Q: What does our DFT code (r2SCAN) give for CdTe containing 10^17.2 P atoms/cm³, grown at 1000 °C and anion richness 0.25 (0 = anion-poor, 1 = anion-rich)?
A: The log10 of the hole concentration in cm⁻³ is 17.83, the acceptor ionization energy is 0.0498 eV and the supersaturation in energy terms is -1.10 eV.

Task: estimate the VASP (PBEsol with hybrid band edges) result for Ge with 45% Si, doped with 10^16.6 cm⁻³ Al, grown at 600 °C with 10^−1 bar of hydrogen, annealed at 300 °C (remark: an upper limit).
Answer: log₁₀(compensating charge density/cm⁻³) 12

Q: What does our DFT code (PBEsol) give for MgO: MgO with 1 C, 2 O, 1 Ti and 1 H added, and 1 Mg removed, in charge state +1, structure 486d25?
A: The total energy change from the initial state is -10.27 eV.

Q: What does r2SCAN+rVV10 give for a (211) slab of barium titanium telluride Ba3TiTe5 in No. 44?
A: The γ_surf is 0.55 J/m².

Task: estimate the DFT code (r2SCAN, Freysoldt) result for Al42In6N48:S.
Answer: ε(+/−) depth -0.447 eV and optical ionization energy 0.471 eV

Q: What does VASP (r2SCAN) with the Fermi model give for diffused Si junction (initial layer: 42 nm, P 5×10²⁰/cm³, substrate doping: In 1×10¹⁷/cm³, anneal: 0.0018 s at 1250 °C, interstitial density ×0.6)?
A: The dopant drive-in distance is 8.78 nm, the R_□ is 116 Ω/sq, the doping profile steepness at the junction is 0.724 nm/decade and the active dopant concentration at zero depth is 31.4 10¹⁹ cm⁻³.

Q: What does DFT (r2SCAN) give for UIr3 in Pm-3m (remark: the magnetic order is undecided)?
A: The net magnetization is 0.13 μ_B/atom.

Task: estimate the DFT (r2SCAN) result for Si: silicon with 2 C and 1 O added, and 2 Si removed, structure 5504a5.
Answer: total energy change from the initial state -0.62 eV

As measured, LaNi2P2 (I4/mmm) has a band gap of 0 eV (metallic, no gap).
Task: estimate the DFT-PBE result for LaNi2P2 in I4/mmm.
Answer: calculated E_gap 0.00 eV

When SrAl2O4 (P21) is measured, the band gap is 6.5 eV.
Task: estimate the DFT (r2SCAN) result for strontium aluminate in No. 4.
Answer: calculated E_gap 4.92 eV

Q: What does r2SCAN+rVV10 give for a (101) slab of potassium platinum germanide KPtGe3 in No. 107?
A: The γ_surf is 0.82 J/m².

Q: What does DFT (r2SCAN) give for PaIr3Be intermetallic in No. 221?
A: The calculated E_gap is 0.00 eV.

Task: estimate the DFT (r2SCAN) result for ZnPdCl4 in C2/c.
Answer: V/N 24.8 Å^3/atom

Task: estimate the DFT (r2SCAN) result for the (110) surface of TiAs2 in Pnnm.
Answer: γ_surf 0.85 J/m²

Q: What does hybrid DFT (HSE06) give for Nb2Mo3O13Cl2 in No. 6?
A: The calculated E_gap is 2.95 eV.

Q: What does r2SCAN+rVV10 give for the (101) surface of LaRuGe3 in I4mm?
A: The γ_surf is 1.51 J/m².

Task: estimate the DFT (r2SCAN) result for the manganese nickel antimonide Mn2Ni3Sb2 in No. 115.
Answer: ρ 8.28 g cm⁻³, energy relative to competing phases 80 meV per atom, cohesive energy of the solid 3.90 eV/atom and DOS(E_F) 0.55 per eV per atom

Task: estimate the r2SCAN+rVV10 result for ordered AuI0.5Cl0.5 in No. 67.
Answer: heat of formation -0.16 eV/atom

Task: estimate the rev-vdW-DF2 result for the strontium platinum iodide Sr2PtI2 in No. 164.
Answer: ρ 5.54 g cm⁻³

Q: What does DFT (r2SCAN) give for LaAl4 in I4/mmm?
A: The net magnetization is 0.00 μ_B/atom.

Q: What does r2SCAN+rVV10 give for titanyl bromide(001) surface in No. 5?
A: The γ_surf is 0.13 J/m².

Task: estimate the VASP (PBE) result for the −2%-strained Pd(100) surface at 358 K under an incident Pd flux of 0.001 ML/s.
Answer: E_diff (terrace) 0.698 eV, log₁₀ of the island density N in cm⁻² 12.32, bare seed fraction at 1 ML 32.7 % and fraction of atoms exchanged into the seed layer 0.0 %

Task: estimate the DFT code (r2SCAN) result for CuGaO2 doped to 10^19.6 cm⁻³ with magnesium, grown at 1100 °C in 10^−1 bar of hydrogen with anion and copper shares of 0.4 and 1 respectively, and subsequently annealed at 450 °C (remark: hydrogen from H2 or its compound with the anion, whichever gives it the lower chemical potential).
Answer: log10 of the hole concentration in cm⁻³ 19.92 and acceptor ionization energy 0.452 eV

Q: What does the study of a defect (r2SCAN+rVV10, against HSE06's band edges, with one trapped carrier's self-interaction removed) give for the V_Rb defect in rubidium lithium sulfide RbLiS in No. 129?
A: The formation energy of the defect with the Fermi level at mid-gap, under growth conditions that favour it is -0.21 eV.